Calculated properties

When Zr3Rh2Ga4 [P-6] is calculated with HSE06, the calculated band gap is 0.00 eV.
When Ruddlesden-Popper strontium orthotitanate [I4/mmm] (+1% biaxial strain in the (001) plane) is calculated with PBEsol, the atomic volume is 13.6 Å^3/atom. Experiment gives unstrained Sr2TiO4 (I4/mmm) a volume of 13.58 Å³/atom (diffraction).